Calculated properties

Calculations on Al on the Ge site (site 5 of 7) in Ge7C5 (space group No. 8) (1 out of 21) with r2SCAN yield a lattice parameter a of 12.22 angstrom, a cell parameter along the b axis of 3.133 angstrom, a c-axis length of 9.553 angstrom, an average distance from the dopant site to its 2 nearest neighbors of 1.969 angstrom and a volume change per atom of 0.187 %.
With r²SCAN+D3(BJ), we obtain for 1T'-TaTe2 (space group C2/m) a lattice parameter a of 14.82 angstrom, a cell parameter along the b axis of 3.659 angstrom, a c-axis length of 9.445 angstrom, a crystal density of 9.104 g/cm^3, a ⟨dNN⟩ of 2.735 angstrom and an interaxial angle β in the conventional cell of 111.3 degrees. In experiments on it, a = 14.76, b = 3.63, c = 9.32 Å (X-ray diffraction at room temperature, on the paper's own axes) and the density is 9.4 g/cm³.
With r2SCAN, we obtain for As on the Se site (6-fold site) in BaScCuSe3 (space group No. 63) (1 out of 18) a lattice parameter a of 4.048 angstrom, a cell parameter along the b axis of 13.98 angstrom, a c-axis length of 10.25 angstrom, an average distance from the dopant atom to the nearest neighboring atom of 2.359 angstrom and a volume change per atom of 0.077 %.
With r2SCAN, we obtain for ZrTi2N4 (space group Cmcm) a lattice parameter a of 2.980 angstrom, a cell parameter along the b axis of 9.777 angstrom and a c-axis length of 9.972 angstrom.
With r2SCAN, we obtain for Cd substituting for In (site 1 of 2) in Zr5AgIn4 (space group P4/mmm) (1 in 16) a lattice parameter a of 3.140 angstrom, a c-axis length of 21.76 angstrom, an average distance from the dopant site to its 12 nearest neighbors of 3.136 angstrom and a volume change per atom of -0.114 %.
With r2SCAN, we obtain for Sc3Ni4Ge4 (space group No. 71) a lattice parameter a of 3.890 angstrom, a cell parameter along the b axis of 6.573 angstrom and a c-axis length of 12.84 angstrom.
With r2SCAN, we obtain for Cd on the Nb site in anti-NiAs-type niobium mononitride (1 out of 18) a lattice parameter a of 2.988 angstrom, a c-axis length of 5.572 angstrom, an average distance from the dopant site to its 6 nearest neighbors of 2.329 angstrom and a volume change per atom of 1.041 %.
Calculations on Fe on the Ti site (site 1 of 2) in HfTi2NbN4 (space group No. 99) (1 out of 8) with PBEsol yield a lattice parameter a of 3.074 angstrom, a c-axis length of 8.646 angstrom, an average distance from the dopant site to its 6 nearest neighbors of 2.174 angstrom and a volume change per atom of -0.040 %.
Calculations on Cr substituting for Nb in HfNb2AlC2 (space group P63/mmc) (8.33% Cr) with r2SCAN yield a lattice parameter a of 3.162 angstrom, a c-axis length of 19.11 angstrom, an average distance from the dopant site to its 3 nearest neighbors of 2.117 angstrom and a volume change per atom of -0.740 %.
With r2SCAN, we obtain for Ga on the Zn site in Ni9ZnSb2 (space group No. 123) (1 out of 4) a lattice parameter a of 3.655 angstrom, a c-axis length of 10.81 angstrom, an average distance from the dopant site to its 12 nearest neighbors of 2.521 angstrom and a volume change per atom of -0.020 %.
Calculations on Re on the W site in TiW3 (space group No. 166) (1 out of 24) with r2SCAN yield a lattice parameter a of 8.896 angstrom, a c-axis length of 2.765 angstrom, an average distance from the dopant site to its 8 nearest neighbors of 2.724 angstrom and a volume change per atom of -0.292 %.
Calculations on Hg on the Cd site in ilmenite-type cadmium metastannate (1 out of 8) with r2SCAN yield a lattice parameter a of 5.486 angstrom, a c-axis length of 15.04 angstrom, an average distance from the dopant site to its 6 nearest neighbors of 2.425 angstrom and a volume change per atom of 0.517 %.
With r2SCAN, we obtain for Pb on the As site (4-fold site) in CdAs4 (space group No. 14) (1 out of 24) a lattice parameter a of 5.521 angstrom, a cell parameter along the b axis of 5.597 angstrom, a c-axis length of 8.162 angstrom, an average distance from the dopant site to its 4 nearest neighbors of 2.853 angstrom and a volume change per atom of 1.909 %.
With r2SCAN, we obtain for Sb on the Ti site in B2 TiCo (1 out of 16) a lattice parameter a of 2.996 angstrom, an average distance from the dopant site to its 8 nearest neighbors of 2.648 angstrom and a volume change per atom of 0.753 %.
Calculations on B1 indium(III) antimonide with r2SCAN yield a lattice parameter a of 6.089 angstrom, a crystal density of 6.962 g/cm^3, a ⟨dNN⟩ of 3.044 angstrom and an average distance between In and its 6 nearest neighbours of 3.044 angstrom. When InSb (cubic -43m, F-43m) is measured, the density is 5770 kg/m³.
With r2SCAN, we obtain for Y2TeS (space group No. 160) a lattice parameter a of 4.029 angstrom, a c-axis length of 21.34 angstrom, a crystal density of 5.603 g/cm^3, a ⟨dNN⟩ of 2.835 angstrom and a shortest interatomic distance d_min of 2.721 angstrom.
Calculations on Ag7Al3 (space group Pmm2) with r2SCAN yield a lattice parameter a of 2.937 angstrom, a cell parameter along the b axis of 4.014 angstrom, a c-axis length of 14.22 angstrom, a crystal density of 8.277 g/cm^3, a ⟨dNN⟩ of 2.778 angstrom and a shortest interatomic distance d_min of 2.703 angstrom.
With r2SCAN, we obtain for C on the N site (next to 3 Zr) in Zr3Si3N8 (space group No. 146) (1 out of 16) a lattice parameter a of 9.249 angstrom, a c-axis length of 6.710 angstrom, an average distance from the dopant site to its 3 nearest neighbors of 2.093 angstrom and a volume change per atom of 0.066 %.
With r2SCAN, we obtain for hexagonal palladium monotelluride a lattice parameter a of 4.183 angstrom and a c-axis length of 5.734 angstrom. In experiments on it, a = 4.152, c = 5.672 Å (NiAs type, 298 K).
Calculations on S on the Te site in Zn3Se2Te (space group No. 186) (16.7% S doping) with HSE06 yield a lattice parameter a of 4.101 angstrom, a c-axis length of 20.19 angstrom, an average distance from the dopant site to its 4 nearest neighbors of 2.368 angstrom and a volume change per atom of -2.135 %.
Calculations on Sb on the Sn site in Ti2ZnSn (space group No. 123) (1 out of 8) with r2SCAN yield a lattice parameter a of 4.054 angstrom, a c-axis length of 4.147 angstrom, an average distance from the dopant site to its 12 nearest neighbors of 2.896 angstrom and a volume change per atom of 0.000 %.
Calculations on H substituting for F in matlockite-type BaFI (space group P4/nmm) (1 in 8) with r2SCAN yield a lattice parameter a of 4.681 angstrom, a c-axis length of 7.998 angstrom, an average distance from the dopant site to its 4 nearest neighbors of 2.714 angstrom and a volume change per atom of -0.035 %.
Calculations on PtPd6Ag (space group No. 225) with r2SCAN yield a lattice parameter a of 7.863 angstrom.
Calculations on LiMgPdSn (space group No. 216) with r2SCAN yield a lattice parameter a of 6.456 angstrom, a crystal density of 6.327 g/cm^3, a ⟨dNN⟩ of 2.796 angstrom and a shortest interatomic distance d_min of 2.796 angstrom. As measured, it has a = 6.42 Å (diffraction).
With r2SCAN, we obtain for C substituting for N in Li7AuN2 (space group Cmmm) (1 in 12) a lattice parameter a of 6.408 angstrom, a cell parameter along the b axis of 10.44 angstrom, a c-axis length of 3.856 angstrom, an average distance from the dopant site to its 7 nearest neighbors of 2.096 angstrom and a volume change per atom of 1.222 %.
Calculations on TiPt3Se8 (space group P-3m1) with r²SCAN+D3(BJ) yield a lattice parameter a of 3.687 angstrom and a c-axis length of 21.87 angstrom.
With r2SCAN, we obtain for Zr substituting for La in LaScAl4 (space group F-43m) (25% Zr) a lattice parameter a of 7.789 angstrom, an average distance from the dopant site to its 16 nearest neighbors of 3.194 angstrom and a volume change per atom of -3.260 %.
Calculations on C on the N site (site 1 of 3) in In2Al2N3P (space group No. 6) (1 out of 12) with r2SCAN yield a lattice parameter a of 5.915 angstrom, a cell parameter along the b axis of 3.302 angstrom, a c-axis length of 6.098 angstrom, an average distance from the dopant site to its 4 nearest neighbors of 2.070 angstrom and a volume change per atom of -0.966 %.
Calculations on ScHf5C6 (space group No. 12) with r2SCAN yield a lattice parameter a of 5.688 angstrom, a cell parameter along the b axis of 9.846 angstrom and a c-axis length of 5.687 angstrom.
Calculations on Y2AgSn (space group No. 123) with r2SCAN yield a lattice parameter a of 5.047 angstrom and a c-axis length of 3.978 angstrom.
With r2SCAN, we obtain for Ge substituting for Ga (site 1 of 5) in InGa7Sb8 (space group Pmm2) (1 in 14) a lattice parameter a of 4.395 angstrom, a cell parameter along the b axis of 8.790 angstrom, a c-axis length of 12.38 angstrom, an average distance from the dopant site to its 4 nearest neighbors of 2.733 angstrom and a volume change per atom of 0.984 %.
With r2SCAN, we obtain for B on the Ge site in Ag2GeSeTe2 (space group No. 8) (1 out of 6) a lattice parameter a of 7.471 angstrom, a cell parameter along the b axis of 13.08 angstrom, a c-axis length of 7.002 angstrom, an average distance from the dopant site to its 4 nearest neighbors of 2.212 angstrom and a volume change per atom of -3.044 %.